Q: What does rMS-RPBEl give for SnZrTe4 in P2/m (remark: doubtful)?
A: The density of states within about 0.2 eV of the Fermi level is 0.376 states/eV per atom.

Task: estimate the r²SCAN+SOC result for the point defect Cl_Se (site 4 of 6) in a sheet of WZrPdSe6 (1-in-18 replacement) (remark: doubtful: it includes the strain energy of another functional's geometry).
Answer: substitution energy -0.03 eV

Task: estimate the PBEsol result for HgCd3Te4 in Amm2.
Answer: formation energy -0.27 eV per atom

Task: estimate the HSE06 result for the point defect Er_W in huanzalaite (WMgO4) (1-in-4 replacement).
Answer: calculated gap between filled and empty levels 1.080 eV, net spin moment of the cell 6 μB and largest spin moment on one atom 3.129 μB

Q: What does SevenNet-0 (machine-learned potential) give for the point defect Se_O in ZnCu6O8 in I4/mmm (1-in-16 replacement)?
A: The substitution energy is 2.13 eV.

Q: What does PBEsol+SOC give for the point defect Si_Ge (3-fold site) in FeUGe in P21/m (1-in-8 replacement) (remark: doubtful)?
A: The density of states within about 0.4 eV of the Fermi level is 1.526 states/eV per atom, the net spin moment of the cell is 4.902 μB, the largest spin moment on one atom is 1.167 μB and the largest orbital moment on one atom, in size is 1.205 μB.

Q: What does LDA give for Ga3NPAs in Cm?
A: The density of states within about 0.4 eV of the Fermi level is 0.035 states/eV per atom.

Task: estimate the r2SCAN result for MgSc4AgZn2 in R-3m.
Answer: density of states within about 0.4 eV of the Fermi level 0.776 states/eV per atom

Task: estimate the r2SCAN result for Bi2Sc2La2P(100) surface in I4/mmm (12.1 Å thick film).
Answer: density of states within about 0.2 eV of the Fermi level 0.981 states/eV per atom

Task: estimate the vdW-DF2 result for ZnNiY2O6(11-20) surface in R-3 (10.9 Å thick film).
Answer: electron affinity 5.99 eV

Q: What does PBEsol+SOC give for the point defect C_N (1-fold site) in LiN3 in R-3m (1-in-24 replacement)?
A: The net spin moment of the cell is 0.998 μB, the largest spin moment on one atom is 0.352 μB and the largest orbital moment on one atom, in size is 0.008 μB.

Task: estimate the PBEsol result for the neutral point defect Zn_Ge in ZnCu2GeS2Te2 in Fmm2 (32-atom supercell, referenced to the pure elements).
Answer: formation energy -0.68 eV

Task: estimate the BEEF-vdW result for Zn3Ca2Ge in Pmc21.
Answer: density of states within about 0.4 eV of the Fermi level 0.375 states/eV per atom

Q: What does HSE06 give for the (101) surface of NiAuIn4 in P4/mmm (7.3 Å film)?
A: The density of states within about 0.2 eV of the Fermi level is 0.434 states/eV per atom.

Q: What does B3PW91 give for the point defect Y_V in VLuO4 in C2/c (1-in-4 replacement)?
A: The calculated widest gap near the Fermi level is 2.389 eV, the calculated gap between filled and empty levels is 2.389 eV, the net spin moment of the cell is 2 μB and the largest spin moment on one atom is 0.593 μB.
Experimentally, undoped VLuO4 (I41/amd) has a band gap of 3.87 eV (luminescence excitation spectra).

Task: estimate the HISS result for Zn3Zr3N in Fd-3m.
Answer: density of states within about 0.4 eV of the Fermi level 0.500 states/eV per atom

Q: What does PBEsol give for the neutral point defect V_Ga in Al2Ga2Yb in I4/mmm (periodic cell with 25 atoms)?
A: The density of states within about 0.4 eV of the Fermi level is 1.520 states/eV per atom.

Q: What does optB88-vdW give for TlRbCsSb(010) surface in Imm2 (6.2 Å thick film)?
A: The calculated band gap is 0.22 eV.

Q: What does HSEsol give for InPt8Ca3 in Cm?
A: The density of states within about 0.4 eV of the Fermi level is 0.363 states/eV per atom.

Q: What does r²SCAN+D3(BJ) give for Ag2Cu3 in P42/m?
A: The density of states within about 0.4 eV of the Fermi level is 0.269 states/eV per atom.

Q: What does PET-OMAD-S (machine-learned potential) give for the neutral point defect Ga_Zn in GaZn2BaP in I4mm (25-atom supercell, referenced to the pure elements)?
A: The formation energy is 0.14 eV.

Task: estimate the PBEsol result for MoSi2-type AlAu2 in I4/mmm.
Answer: volume 16.1 Å³ per atom

Q: What does SevenNet-0 (machine-learned potential) give for Sc6SiTe5 in C2/m?
A: The bulk modulus is 64 GPa.

Task: estimate the mBEEF result for SnTiS3Se(110) surface in Imm2 (15.1 Å thick film).
Answer: electron affinity 5.70 eV